DFT results

| Compound | Symmetry | Case | Method | Result | measured |
|---|---|---|---|---|---|
| RbKMg₂F₆ | P4/mmm | - | PBEsol | lattice constant a 4.020 Å; lattice constant c 8.040 Å; density 3.670 g/cm³; mean distance to the nearest neighbour 2.169 Å; shortest distance from K to its first shell of neighbours 2.813 Å; longest distance from K to its first shell of neighbours 2.843 Å | - |
| WReS₄ | R3m | - | LAK | density of states within about 0.2 eV of the Fermi level 0.627 states/eV per atom | - |
| ordered MgS₀.₂Te₀.₈ | R3m | - | LDA | energy of formation -0.93 eV/atom | - |
| ordered Ga₀.₂₅Al₀.₇₅N | Pm | -2% biaxial strain in the (010) plane | PBEsol | lattice constant a 4.943 Å; lattice constant b 3.175 Å; lattice constant c 5.310 Å; density 4.119 g/cm³; mean distance to the nearest neighbour 1.879 Å; shortest distance from N to its first shell of neighbours 1.862 Å | - |
| PtPdS₄ | - | 2D form, -1.5% biaxial strain in its plane | PBE | ionization energy 6.30 eV | - |
| Mo₂Pt₃Pd | Pmm2 | -1% biaxial strain in the (001) plane | LDA (VWN) | calculated band gap 0.00 eV | - |
| Ta3SbO10 | P4mm | - | PBE | volume 19.1 Å³/atom | - |
| ordered Cd₀.₅Hg₀.₅S | R3m | - | PBE | elastic constant C44 14.24 GPa; Poisson's ratio (Hill average) 0.356; longitudinal speed of sound in a polycrystal 3.553 km/s; transverse speed of sound in a polycrystal 1.679 km/s; elastic Debye temperature 188.5 K | - |
| CoPd₃Ge₂ | Amm2 | - | RPBE | net moment 0.27 μB/atom | - |
| NiZnMn4O8 | C2/m | - | r²SCAN | largest spin moment on one atom 3.800 μB | - |
| Mo | Im-3m | - | AM05 | volume 15.4 Å³/atom | volume = 15.59 Å³/atom (diffraction) |
| Al₃SbP₂As₂ | Fmm2 | - | PBE | density 3.546 g/cm³; mean distance to the nearest neighbour 2.436 Å; lattice constant a 7.954 Å; lattice constant b 8.706 Å; lattice constant c 11.21 Å; mean distance from the Sb site to its 4 nearest neighbours 2.754 Å | - |
| Ba₂Sb₂O₅ | P2₁/c | - | PBEsol+D3(BJ) | mean electron mass 0.52 m_e | - |
| BaMnSe₂O₇ | Ama2 | - | PBE+U | net moment 0.00 μB/atom | - |
| Janus SnSSe | P3m1 | - | PBE+D3(BJ) | density 5.292 g/cm³; mean distance to the nearest neighbour 2.643 Å; lattice constant a 3.754 Å; lattice constant c 5.909 Å; shortest distance from Sn to another atom 2.615 Å | - |
| yttrium indate | R32 | - | r²SCAN | energy of formation -2.80 eV/atom | - |